DFT results

rock-salt calcium selenide
functional: optB88-vdW
atomic volume: 26.2 A^3/atom

FeNi5 (P-62m)
functional: PBEsol
atomic volume: 10.5 A^3/atom

Ca2Cl2S (P-3m1)
functional: rev-vdW-DF2
atomic volume: 25.4 A^3/atom

Hg4Se4SnTe (R3m)
functional: rVV10
remark: doubtful: two programs disagree under rVV10
atomic volume: 26.5 A^3/atom

Bi2Cu2Zr (P-3m1)
functional: PET-OMAD-S (machine-learned potential)
atomic volume: 22.6 A^3/atom

HfSnO4 (Cmmm), at 6 GPa
functional: PET-MAD-S 1.6 (machine-learned potential)
atomic volume: 12.0 A^3/atom

Mg2AgZn2Hg (C2/m), +2.25% biaxial strain in the (001) plane
functional: WC
atomic volume: 18.2 A^3/atom

B2LuO6Sc (R-3), +1% strain applied along the [0001] axis
functional: CAM-B3LYP
atomic volume: 10.7 A^3/atom

Ca2NiRh (Immm)
functional: r²SCAN+rVV10
atomic volume: 19.2 A^3/atom

Cl4CuIn (I-4)
functional: vdW-DF3-opt2
atomic volume: 25.1 A^3/atom

HgSSe4Zn4 (R3m)
functional: PBEsol
atomic volume: 22.9 A^3/atom

TaSi2 (tantalum disilicide) (Cmcm)
functional: rev-vdW-DF2
atomic volume: 15.1 A^3/atom
experiment: TaSi2 (P6422): volume = 14.47 Å³/atom (diffraction)

CGe3Si6 (Cm), -1.5% strain applied along the [001] axis
functional: HSE06
atomic volume: 18.6 A^3/atom

fluorite-type cobalt disilicide (Fm-3m), (110) biaxial strain, ε = +2%
functional: GFN1-xTB (tight binding)
atomic volume: 13.9 A^3/atom
experiment: unstrained CoSi2 (Fm-3m): volume = 12.87 Å³/atom (diffraction)

LaNbO6Sr2 (Fm-3m)
functional: MACE-MPA-0+D3(BJ) (machine-learned potential)
atomic volume: 16.0 A^3/atom

LaRb2Te4Y (P2/m)
functional: r²SCAN
atomic volume: 39.5 A^3/atom